Simulation summary

compound, symmetry, system, functional, calculated band gap [eV], expt.
TaMoSe4, -, sheet, DFT (LDA), 0.00, -
NbTa, -, "(010) slab, about 14 Å thick ({110} on the underlying cubic axes), with Ti for the outermost Nb", LDA (VWN), 0.00, -
alpha-cristobalite SiO2, P41212, "(001) surface, 5.2 Å film", HSE06@PBE, 5.29, bulk SiO2 (phase not stated): band gap = 8.6 eV (bulk)
GeO4Si (010) surface, Cmmm, 12.3 Å film, DFT-r2SCAN, 2.91, -
MgTe2Zn, R3m, -, HSEsol, 2.17, -
C4GeSi2Sn, Pm, -, HSE06@PBE, 1.75, -
Janus SnSSe, P3m1, -, DFT (LDA), 0.62, "SnSSe (alloy, P-3m1): band gap = 1.59 eV (nanostructure, diffuse reflectance)"
Ge3MgO6Sn2, Pmm2, -, DFT (LDA), 0.85, -
GaAl4P5, R3m, "(11-20) surface, 7.8 Å film", DFT-HSE06, 2.11, -
AsPS6V2, Cm, -, DFT (LDA), 0.00, -
AsGa3Sb2 (11-20) surface, P3m1, 8.5 Å film, DFT-PBEsol, 0.65, -
Ge2NiPt (010) surface, Pmc21, 5.9 Å film, DFT (LDA), 0.00, -